Crystal	Symmetry	Theory	Result	measured
monoclinic TlUBr4	C2/c, monoclinic	r²SCAN+U shifted to the HSE06 gap	real part of the refractive index for E ∥ c at 589 nm 1.93; refractive index n_b at 589 nm 2.18; n(589 nm) for E ⊥ bc 2.21	-
Rb2Np2SnSe6	C2/m	r²SCAN+rVV10 shifted to the HSE06 gap	refractive index n for 589 nm light polarised normal to (001) 2.38; refractive index at 589 nm in a direction 26° from the b axis 2.66; 589 nm refractive index along an indicatrix axis inclined at 26° to a 2.79	-
orthorhombic ThH2Se	Pmmn, orthorhombic	r²SCAN shifted to the HSE06 gap	index of refraction along a at a wavelength of 589 nm 3.12; refractive index n_b at 589 nm 3.13; real part of the refractive index for E ∥ c at 589 nm 3.33	-
monoclinic Na3Sm2SbTe6	C2/m, monoclinic	r²SCAN+rVV10 shifted to the HSE06 gap	refractive index n for 589 nm light polarised normal to (001) 3.23; refractive index n_b at 589 nm 3.83; index of refraction along a at a wavelength of 589 nm 3.87	-
triclinic C10H10Cl10Cu3N2	P-1, triclinic	r²SCAN+rVV10 shifted to the HSE06 gap	589 nm refractive index along an indicatrix axis inclined at 34° to a 1.62; refractive index at 589 nm in a direction 34° from the b axis 1.91; n (λ = 589 nm, E at 29° to c) 2.09	-
Rb2B2S7	C2/c	r²SCAN+rVV10 shifted to the HSE06 gap	n (λ = 589 nm, E at 11° to c) 1.98; refractive index n_b at 589 nm 1.99; 589 nm refractive index along an indicatrix axis inclined at 44° to a 2.32	-
K4Mo5O15(SeO3)2·2H2O	C2	r²SCAN shifted to the HSE06 gap	589 nm refractive index along an indicatrix axis inclined at 42° to a 1.93; refractive index n_b at 589 nm 1.96; n (λ = 589 nm, E at 24° to c) 2.00	-
orthorhombic BaSrSiO4	P212121, orthorhombic	r²SCAN shifted to the HSE06 gap	index of refraction along a at a wavelength of 589 nm 1.78; refractive index n_b at 589 nm 1.81; real part of the refractive index for E ∥ c at 589 nm 1.79	-
triclinic C7H8N6O2S	P-1, triclinic	r²SCAN+rVV10 shifted to the HSE06 gap	589 nm refractive index along an indicatrix axis inclined at 34° to a 1.69; refractive index at 589 nm in a direction 8° from the b axis 1.93; n (λ = 589 nm, E at 26° to c) 2.03	-
trigonal RbPbMn2Cl8	P-3, trigonal	r²SCAN+U+rVV10 shifted to the HSE06 gap	RI at 589 nm (polarization ⊥ c) 1.65; real part of the refractive index for E ∥ c at 589 nm 1.93	-
monoclinic Na2Pb3S4	C2/m, monoclinic	r²SCAN+rVV10 shifted to the HSE06 gap	n (λ = 589 nm, E at 57° to c) 2.91; refractive index n_b at 589 nm 3.25; 589 nm refractive index along an indicatrix axis inclined at 18° to a 3.26	-
LiNiF4	C2/m	r²SCAN+U shifted to the HSE06 gap	589 nm refractive index along an indicatrix axis inclined at 30° to a 1.52; n (λ = 589 nm, E at 33° to c) 1.76; refractive index n_b at 589 nm 1.82	-
monoclinic C12H14O2S	P21, monoclinic	r²SCAN+rVV10 shifted to the HSE06 gap	n (λ = 589 nm, E at 30° to c) 1.73; refractive index n_b at 589 nm 1.80; 589 nm refractive index along an indicatrix axis inclined at 45° to a 1.92	-
monoclinic TlGd(CO3)2	C2/c, monoclinic	r²SCAN shifted to the HSE06 gap	n (λ = 589 nm, E at 20° to c) 1.72; refractive index n_b at 589 nm 1.81; 589 nm refractive index along an indicatrix axis inclined at 42° to a 1.85	-
tetragonal Cs2PdI2Br4	I4/mmm, tetragonal	r²SCAN+rVV10 shifted to the HSE06 gap	RI at 589 nm (polarization ⊥ c) 2.49; real part of the refractive index for E ∥ c at 589 nm 1.93	-
triclinic C23H14O	P-1, triclinic	r²SCAN+rVV10 shifted to the HSE06 gap	589 nm refractive index along an indicatrix axis inclined at 43° to a 1.73; n (λ = 589 nm, E at 43° to c) 2.19; refractive index at 589 nm in a direction 23° from the b axis 2.95	-
orthorhombic SrGeOSe2	P212121, orthorhombic	r²SCAN shifted to the HSE06 gap	index of refraction along a at a wavelength of 589 nm 2.15; refractive index n_b at 589 nm 2.35; real part of the refractive index for E ∥ c at 589 nm 2.29	-
triclinic AgMo3O4(PO4)3	P-1, triclinic	r²SCAN+U shifted to the HSE06 gap	589 nm refractive index along an indicatrix axis inclined at 35° to a 1.96; n (λ = 589 nm, E at 36° to c) 2.05; refractive index at 589 nm in a direction 37° from the b axis 2.16	-
orthorhombic CuMg14CoO16	Pmmm, orthorhombic	r²SCAN+U shifted to the HSE06 gap	index of refraction along a at a wavelength of 589 nm 1.93; refractive index n_b at 589 nm 1.70; real part of the refractive index for E ∥ c at 589 nm 1.82	-
orthorhombic AlAsO4	Cmcm, orthorhombic	r²SCAN shifted to the HSE06 gap	index of refraction along a at a wavelength of 589 nm 1.77; refractive index n_b at 589 nm 1.77; real part of the refractive index for E ∥ c at 589 nm 1.79	AlAsO4 (alarsite, P3121): refractive index 1.596 (at 589 nm, in the basal plane); AlAsO4 (alloy, P42/mnm): refractive index 1.95 (at 589 nm, along c)
triclinic C12H10N6	P-1, triclinic	r²SCAN+rVV10 shifted to the HSE06 gap	589 nm refractive index along an indicatrix axis inclined at 42° to a 1.60; 589 nm refractive index along an indicatrix axis inclined at 53° to a 1.94; n (λ = 589 nm, E at 39° to c) 2.31	-
monoclinic P4O8	C2/c, monoclinic	r²SCAN+rVV10 shifted to the HSE06 gap	n (λ = 589 nm, E at 16° to c) 1.67; refractive index n_b at 589 nm 1.72; 589 nm refractive index along an indicatrix axis inclined at 24° to a 1.75	-
defect chalcopyrite ZnIn2Te4	-	r²SCAN+rVV10 shifted to the HSE06 gap	RI at 589 nm (polarization ⊥ c) 3.51; real part of the refractive index for E ∥ c at 589 nm 3.44	-
Ra3Bi2O6	I4/mmm	r²SCAN shifted to the HSE06 gap + spin-orbit coupling	RI at 589 nm (polarization ⊥ c) 2.68; real part of the refractive index for E ∥ c at 589 nm 2.38	-
monoclinic Ca2ZrSnN4	P2/m, monoclinic	r²SCAN shifted to the HSE06 gap	real part of the refractive index for E ∥ c at 589 nm 2.67; n(589 nm) for E ⊥ bc 2.92; refractive index n_b at 589 nm 3.01	-
Ba2MnZrS5	Cmc21	r²SCAN+rVV10 shifted to the HSE06 gap	index of refraction along a at a wavelength of 589 nm 2.77; refractive index n_b at 589 nm 2.77; real part of the refractive index for E ∥ c at 589 nm 2.53	-
tetragonal Zr3SiO8	I-42m, tetragonal	r²SCAN shifted to the HSE06 gap	RI at 589 nm (polarization ⊥ c) 2.11; real part of the refractive index for E ∥ c at 589 nm 2.05	-
NaCeS2	R-3m	r²SCAN shifted to the HSE06 gap	RI at 589 nm (polarization ⊥ c) 2.19; real part of the refractive index for E ∥ c at 589 nm 2.05	-
monoclinic Ag2Ge3Br8	C2/m, monoclinic	r²SCAN+rVV10 shifted to the HSE06 gap	n (λ = 589 nm, E at 54° to c) 2.56; 589 nm refractive index along an indicatrix axis inclined at 34° to a 2.61; refractive index n_b at 589 nm 2.62	-
Na2TcCl2F4	C2/m	r²SCAN shifted to the HSE06 gap	refractive index n_b at 589 nm 1.58; n (λ = 589 nm, E at 23° to c) 1.61; 589 nm refractive index along an indicatrix axis inclined at 65° to a 1.88	-
orthorhombic CdHf2TeO8	Cmmm, orthorhombic	r²SCAN shifted to the HSE06 gap	index of refraction along a at a wavelength of 589 nm 1.99; refractive index n_b at 589 nm 1.97; real part of the refractive index for E ∥ c at 589 nm 2.06	-
CeHgV2O8	I-4m2	r²SCAN shifted to the HSE06 gap	RI at 589 nm (polarization ⊥ c) 2.35; real part of the refractive index for E ∥ c at 589 nm 2.49	-